PBEsol predicts that hexagonal RuCu [#187] has a lowest optical-branch frequency at the BZ center (negative for an imaginary mode) of 127.0 cm-1.
r2SCAN predicts that tetragonal K2TaNbO6 [#123] has a mean atomic volume of 13 Å3/atom.
SevenNet-0 (machine-learned potential) predicts that hexagonal BaTiO3 (barium titanate) [#194] has an enthalpy of formation of -3.0 eV per atom. Experimentally, BaTiO3 (P4mm) has a formation enthalpy of -1659.8 kJ/mol (298 K).
MACE-MPA-0+D3(BJ) (machine-learned potential) predicts that BaCaTi2O6 [Imm2] (+1% biaxial strain in the (001) plane) has a mean atomic volume of 12 Å3/atom.
MACE-MPA-0 (machine-learned potential) predicts that ScYN2 [P4/mmm] (on the lattice of ScInN2) has a B0 of 235 GPa.
PET-OMAD-S (machine-learned potential) predicts that NbAs [I41md] has a mean atomic volume of 17 Å3/atom. In experiments on it, the volume is 17.39 Å³/atom (diffraction).
HSE06@PBE gives AlBN2 [P3m1] a calculated direct gap Eg,dir of 6.510 eV.
LDA gives rhombohedral Nb2WMo2 [#166] (biaxial ε∥ = -3%, (0001) plane) a density of states within about 0.2 eV of the Fermi energy of 0.531 states/eV per atom.